Simulation summary

Calculations on CaBi2S4 [R-3m, no. 166] with vdW-DF-cx yield a calculated minimum direct energy gap of 1.172 eV.
Calculations on Ca2MgPt4Ge3 [P-4m2, no. 115] with PET-OMat-S (machine-learned potential) yield a bulk modulus B of 97 GPa.
With LDA, we obtain for Sc5Pb4 [C2/m, no. 12] a formation energy from the elements of -0.47 eV per atom.
With r2SCAN+D4, we obtain for C8H4N2 [P21/c, no. 14] (remark: doubtful: it includes the strain energy of another functional's geometry) a formation energy from the elements of 0.11 eV per atom.
With PBEsol, we obtain for W2Mo3 [C2/m, no. 12] a DOS within ~0.2 eV of EF of 0.531 states/eV per atom.
With r2SCAN, we obtain for Pb3Sn2Se2Te3 [C2/m] a formation energy from the elements of -0.47 eV per atom.
With r2SCAN, we obtain for LaY2O4 [Cmcm, no. 63] (ε_biax = -1.5% in the (001) plane) a cell parameter a of 3.307 Å, a length of lattice vector b of 11.04 Å, a c-axis lattice parameter of 11.17 Å, a crystal density of 6.199 g/cm3, a mean distance to the closest neighbouring atom of 2.295 Å and a shortest O–X distance (X in the first shell) of 2.230 Å.
With MACE-MPA-0 (machine-learned potential), we obtain for BaAl4O7 [C2/c] (+2.4% uniaxial strain along [001]) an E(ε) − E(0) of 3.895 meV per atom and an applied uniaxial stress (σ > 0 for tension) of 3.650 GPa.
With HSE12, we obtain for In4GaN5 [I-4, no. 82] (+2.4% biaxial (001) strain at constant perpendicular cell length) a calculated band gap of 0.98 eV. Experimentally, Ga0.2In0.8N (alloy, P63mc) has a band gap of 0.98 eV (film, 10 K, photoluminescence).
Calculations on LaScAl2O6 [P4/mmm] (+0.75% shear strain between [100] and [001]) with B3LYP yield a calculated minimum direct energy gap of 3.996 eV.
Calculations on Fe2MnPd [Fm-3m, no. 225] (pressure: 20 GPa) with PBEsol+DMFT yield a calculated band gap of 0.00 eV.
Calculations on C4H5N3O2 [P1, no. 1] (uniaxially strained by +2% along [010]) with HSE06+D3 yield a volume per atom of 9.7 Å^3/atom. In experiments on unstrained C4H5N3O2 (P1), the volume is 9.69 Å³/atom (105 K, diffraction).